Computed values

LiIO3 (space group P63) / HSEsol / formation enthalpy -0.94 eV atom⁻¹ [lab value: formation enthalpy -120.31 kcal/mol, or -1.0434 eV/atom (298 K)]
Mo2Hf (space group Fd-3m) / PBE0 / formation enthalpy -0.15 eV atom⁻¹ [lab value: formation enthalpy -19.2 kJ/mol, or -0.06633 eV/atom (powder, high-temperature direct synthesis calorimetry)]
triclinic copper tungstate (space group P-1) / r²SCAN+D4 / formation enthalpy -1.82 eV atom⁻¹ [lab value: formation enthalpy -1105 kJ/mol, or -1.9088 eV/atom (298 K)]
alpha-boron suboxide / RPBE / formation enthalpy -0.66 eV atom⁻¹
KZn4B3O9 (space group P2/c) / r²SCAN0 / formation enthalpy -2.20 eV atom⁻¹
Y5Si3 (space group P6_3/mcm) / PBEsol / formation enthalpy -0.77 eV atom⁻¹
sodium hexatitanate (Na2Ti6O13) (space group C2/m) / LAK / formation enthalpy -3.19 eV atom⁻¹ [lab value: formation enthalpy -6320 kJ/mol (powder, 298.15 K, hydrofluoric acid solution calorimetry)]
mercurous sulfate (Hg2SO4) (space group P2/c) / r²SCAN+D4 / formation enthalpy -1.08 eV atom⁻¹ [lab value: formation enthalpy -740 kJ/mol (298.15 K, CODATA evaluation of measurements)]
cubic Laves phase lanthanum dialuminide / PBE / formation enthalpy -0.49 eV atom⁻¹ [lab value: formation enthalpy -36 kcal/mol, or -0.52 eV/atom (298 K)]
FeBaF4 (space group Cmc2_1) / PBE+D3 / formation enthalpy -2.92 eV atom⁻¹
RhSb3 (space group Im-3) / LAK / formation enthalpy -0.40 eV atom⁻¹ [lab value: formation enthalpy -135.2 kJ/mol (powder, high-temperature direct synthesis calorimetry)]
fluorite-type lanthanum dihydride (space group Fm-3m) / vdW-DF3-opt2 / formation enthalpy -0.68 eV atom⁻¹ [lab value: formation enthalpy -208 kJ/mol (roughly)]